With vdW-DF2, we obtain for CdTiO3 (R3c) (on the lattice of CdZrO3) a theoretical Eg^dir of 2.143 eV. Experimentally, unstrained CdTiO3 (Pnma) has a band gap of 2.8 eV (powder, diffuse reflectance).
With DFT (PBEsol), we obtain for Pb2ZrSnO6 (Pmm2) (+2.4% biaxial strain in the (010) plane) a theoretical Eg^dir of 2.140 eV.
Calculations on MgCd3O4 (P3m1) (-0.5% uniaxial strain along [0001]) with DFT (LDA) (remark: doubtful: the gap is so narrow that the bands may be crossed or inverted) yield a theoretical Eg^dir of 0.077 eV.
With DFT (PBE), we obtain for orthorhombic Hf1 O6 Pb1 Sr1 Ti1 (Pmmm, #47) a theoretical Eg^dir of 2.411 eV.
With HSEsol, we obtain for monoclinic Ga3 N8 Sc2 Y3 (Cm, #8) a theoretical Eg^dir of 2.466 eV.
Calculations on a nanosheet of Mo1 S4 W1 (biaxially strained in plane by +1%) with hybrid DFT (HSE06) yield a theoretical Eg^dir of 2.100 eV.
Calculations on NaCl-type LiI with GW (G0W0@PBE) yield a theoretical Eg^dir of 5.963 eV. Measurements on it find a band gap of 6.1 eV (NaCl structure).
With HSE06@PBE, we obtain for monoclinic Ga1 K3 O3 (C2/m, #12) a theoretical Eg^dir of 4.440 eV.
With GFN1-xTB (tight binding), we obtain for orthorhombic Mo2 S1 Se3 (Pmn2_1, #31) (-1.6% (001) biaxial strain) (remark: doubtful: it relaxed to a cell whose proportions differ from the given one's by over 8%) a theoretical Eg^dir of 1.261 eV.
With DFT (PBEsol), we obtain for a sheet of Bi2Sb4Se6Te3 a theoretical Eg^dir of 1.006 eV.
Calculations on CuPt-type InAlP2 (uniaxial [11-20] strain of +2.25%) with GW (G0W0@LDA) yield a theoretical Eg^dir of 1.930 eV. Experiment gives Al0.5In0.5P (alloy, F-43m) a smallest direct gap of 2.69 eV (film, 5 K).
Calculations on monoclinic As1 Ga2 P1 (Cm, #8) (+4.5% (001) biaxial strain) with HSE06@PBE yield a theoretical Eg^dir of 0.742 eV. In the lab, GaP0.5As0.5 (alloy, F-43m) shows a smallest direct gap of 2.04 eV (polycrystal, 1e+17 carriers per cm³, 300 K, electroreflectance).